## intermetallic TiNbRu2 (P4/mmm, tetragonal)
PET-OMat-S (machine-learned potential) results
E_form: -0.46 eV atom⁻¹

## Ga4NPAs2 (I-4), +1% biaxial strain in the (001) plane
HSE06@PBE results
theoretical minimum vertical band gap: 1.065 eV

## intermetallic TaMoCo6 (P4/mmm, tetragonal)
GGA-PBE results
cell volume per atom: 11.8 Å^3/atom

## ordered Al0.5Ga0.5As (Cm, monoclinic)
SevenNet-l3i5 (machine-learned potential) results
relative energy E_rel (reference: Pm ordering): -2.024 meV per atom

## TiVMoC2 (R3m)
PW91 results
theoretical E_gap: 0.00 eV

## hexagonal-diamond germanium (P6_3/mmc, hexagonal)
GGA-PBEsol results
frequency of the lowest Γ-point optical mode (negative values denote imaginary frequencies): 40.47 1/cm

## LaIrGe (lanthanum iridium germanide) (I4_1md, tetragonal)
PET-OMat-S (machine-learned potential) results
cell volume per atom: 23.1 Å^3/atom

## ordered W0.75Mo0.25S2 (Imm2, orthorhombic), uniaxially strained by -2% along [100]
PBE+D3(BJ) results
hole effective mass m_h* harmonically averaged over directions: 0.687 m_e
strain-induced change in total energy: 5.568 meV per atom
longitudinal stress in uniaxial tension (+) or compression (−): -5.117 GPa

## ordered In0.25Al0.75Sb (Pmm2, orthorhombic)
GGA-PBE results
length of lattice vector a: 4.472 Å
b-axis lattice constant: 8.948 Å
c-axis length: 6.328 Å
density ρ: 4.477 g cm⁻³
avg. NN distance r_NN: 2.716 Å

## MoTe2, sheet, -2% uniaxial strain in its plane, at right angles to a shortest lattice vector
GGA-PBE results
work function Φ: 4.55 eV

## AgLiCl2 (silver lithium chloride) (R-3m, rhombohedral)
GGA-PBE results
hole effective mass m_h* harmonically averaged over directions: 1.074 m_e

## WMo2GeSi5 (Cm, monoclinic)
r²SCAN results
theoretical E_gap: 0.00 eV

## Bi2AsSb3Se4Te5, sheet
r²SCAN+D4 results
remark: doubtful
ionization energy: 5.05 eV

## strontium zinc tungstate (Fm-3m, cubic), under 2 GPa pressure
GGA-PBE results
cell volume per atom: 12.8 Å^3/atom
measured: Sr2ZnWO6 (Fm-3m) at ambient pressure: volume 12.59 Å³/atom (diffraction)

## Pb2ZrGeN4 (Cm, monoclinic), under 15 GPa pressure
GGA-PBEsol results
cell volume per atom: 14.2 Å^3/atom

## KFe2S6 (potassium iron sulfide) (Fd-3m, cubic)
RPBE results
remark: not the ground state
N(E) within ~0.4 eV of E_F: 0.783 states/eV per atom
near-E_F spin polarization: -31.93 %
largest single-site spin moment (m_max): 1.792 Bohr magnetons

## Hg2CrO4 (mercury chromium oxide) (C2/c, monoclinic)
rev-vdW-DF2 results
cell volume per atom: 16.6 Å^3/atom

## paraelectric hexagonal YMO (P6_3/mmc, hexagonal), under biaxial strain of +1% in the (10-10) plane
PET-OMat-S (machine-learned potential) results
cell volume per atom: 13.0 Å^3/atom
measured: unstrained YMnO3 (P63cm): volume 12.49 Å³/atom (diffraction)

## ordered AlAs0.5P0.5 (P-4m2, tetragonal)
DFT-LDA results
frequency of the lowest Γ-point optical mode (negative values denote imaginary frequencies): 115.4 1/cm
one-third of the trace of the high-frequency dielectric tensor: 8.936

## ZrPbS (zirconium lead sulfide) (P4/nmm, tetragonal)
GGA-PBEsol results
cell volume per atom: 21.4 Å^3/atom

## LaGe3 (lanthanum germanide) (Pm-3m, cubic)
MACE-MPA-0 (machine-learned potential) results
E_form: -0.45 eV atom⁻¹

## intermetallic RuNiAl2 (Fm-3m, cubic)
PET-MAD-S 1.6 (machine-learned potential) results
longitudinal sound velocity v_l (polycrystalline): 6.837 km s⁻¹
polycrystalline transverse sound velocity: 3.941 km s⁻¹
Θ_D (elastic): 561.9 K

## K3Mn2O4 (potassium manganese oxide) (Fddd, orthorhombic)
PBE+U results
theoretical band gap on the k-point mesh, which may exceed the true gap (0 if below 0.1 eV): 0.00 eV

## SnSSe (Cm, monoclinic), under biaxial strain of +2.4% in the (100) plane
PBE+D3(BJ) results
distance from Sn to its farthest first-shell neighbor: 2.738 Å
out-of-plane strain ε_⊥ for the (100) orientation: -2.364 %

## Ga2AlSb3 (gallium aluminum antimonide) (P3m1, trigonal)
GGA-PBEsol results
theoretical E_gap: 0.21 eV

## intermetallic PtPd3CuAl3 (P4mm, tetragonal)
r²SCAN results
length of lattice vector a: 3.026 Å
c-axis length: 12.20 Å
density ρ: 9.792 g cm⁻³
avg. NN distance r_NN: 2.603 Å
minimum distance from Pt to its nearest neighbors: 2.572 Å
distance from Pt to its farthest first-shell neighbor: 3.096 Å

## MgInAlO4 (magnesium indium aluminum oxide) (R3m, rhombohedral), under biaxial strain of -0.8% in the (0001) plane
MACE-MPA-0 (machine-learned potential) results
strain-induced change in total energy: 1.281 meV per atom
average in-plane stress (σ_xx + σ_yy)/2 (tensile > 0): -2.257 GPa

## Al6P4AsSb (Cm, monoclinic)
GGA-PBE results
cell volume per atom: 22.7 Å^3/atom

## orthorhombic palladium monogermanide, under biaxial strain of -1% in the (010) plane
GGA-PBE results
theoretical E_gap: 0.00 eV

## HfZr5N6 (hafnium zirconium nitride) (C2/m, monoclinic), +1.5% biaxial strain in (010), no Poisson relaxation
PET-OMAD-S (machine-learned potential) results
strain-induced change in total energy: 8.859 meV per atom
average in-plane stress (σ_xx + σ_yy)/2 (tensile > 0): 7.827 GPa

## Nb2CSi (R-3m, rhombohedral)
PET-MAD-S 1.6 (machine-learned potential) results
cell volume per atom: 14.1 Å^3/atom

## TaV3Pd2C (tantalum vanadium palladium carbide) (Fd-3m, cubic)
GGA-PBE results
cell volume per atom: 13.9 Å^3/atom